Simulation summary

According to PBE+D3(BJ), WMoSe$_3$Te [P3m1, #156] has a volume of 20.7 Å³/atom.
At the RPBE level, rock-salt niobium nitride shows a density of states within about 0.2 eV of the Fermi level of 0.478 states/eV per atom, a mean Fermi velocity of 8.199 10⁵ m/s and an energy relative to the WC type structure of 186.6 meV/atom.
At the PBEsol level, Sb$_2$WO$_6$ [Aea2, #41] (+4.5% (010) biaxial strain, out-of-plane dimension fixed) (remark: doubtful) shows a hole mass (harmonic mean over directions) of 3.567 m_e.
According to PBEsol, GeSiO$_4$ [Cmmm, #65] (uniaxially strained by +1.6% along [100], zero transverse strain) has a mean distance to the nearest neighbour of 1.821 Å, a shortest distance from Si to its first shell of neighbours of 1.797 Å and a longest distance from Si to its first shell of neighbours of 1.833 Å.
According to PBEsol, LaLuAl2O6 [I-42m] (-2% biaxial strain in the (001) plane) has a strain normal to the (001) plane of 1.542 %.
At the MEAM (force field) level, MnFe2 [C2/m] (-2.4% biaxial strain in the (010) plane) shows an energy relative to the unstrained cell of 6.050 meV/atom and a mean in-plane stress, positive in tension of -3.624 GPa.
At the PBEsol level, VNbTi$_2$Si$_4$ [Pmmm, #47] (external pressure of 2.5 GPa) shows a density of states within about 0.2 eV of the Fermi level of 0.606 states/eV per atom.
At the PBE level, Hf$_3$TiO$_8$ [P$\bar{4}$3m, #215] shows a density of 9.067 g/cm³, a mean distance to the nearest neighbour of 2.004 Å, a lattice constant a of 5.069 Å and a mean distance from the Ti site to its 4 nearest neighbours of 1.871 Å.
At the LDA level, Zr$_2$Nb$_3$C$_2$N$_3$ [R3m, #160] (external pressure of 6 GPa) shows a density of states within about 0.2 eV of the Fermi level of 0.335 states/eV per atom.
According to MACE-MPA-0 (machine-learned potential), GeO2 [Fddd] has a volume of 16.9 Å³/atom. Measurements on GeO2 (P42/mnm) find a volume of 9.23 Å³/atom (diffraction).
At the PBEsol level, MgCo$_3$O$_4$ [P2/m, #10] (-1.2% axial strain in the [010] direction) shows a density of states within about 0.4 eV of the Fermi level of 0.705 states/eV per atom, a largest spin moment on one atom of 2.350 μB, an energy relative to the unstrained cell of 0.760 meV/atom and a uniaxial stress, positive in tension of -2.501 GPa.
At the r2SCAN+rVV10 level, PdSe$_2$ (palladium diselenide) [Pa$\bar{3}$, #205] ((001)-plane biaxial strain: +3%) shows a calculated band gap of 0.00 eV. Measurements on unstrained PdSe2 (layered pentagonal, Pbca) find a band gap of 0.49 eV (300 K, photoconductor spectral response).
According to rev-vdW-DF2, WSe2 [P63/mmc] (on the lattice of WS2) has a calculated band gap of 0.62 eV. Experiment gives unstrained WSe2 (2H, P63/mmc) a band gap of 1.2 eV.
According to LDA, rock-salt tin selenide ((001)-plane biaxial strain: +0.75%) has a calculated band gap of 0.00 eV. As measured, unstrained SnSe (orthorhombic distorted rock salt) has a band gap of 0.9 eV (300 K, indirect).
At the PBE+D3(BJ) level, AlTaTe$_4$ [P$\bar{6}$m2, #187] shows a density of 7.693 g/cm³, a mean distance to the nearest neighbour of 2.786 Å, a lattice constant a of 3.730 Å, a lattice constant c of 25.73 Å and a mean distance from the Te site to its 3 nearest neighbours of 2.786 Å.
According to PBEsol, BaCaZr2O6 [Amm2] (on the lattice of BaSrZr2O6) has a mean distance to the nearest neighbour of 2.149 Å and a mean distance from the Ca site to its 12 nearest neighbours of 2.913 Å.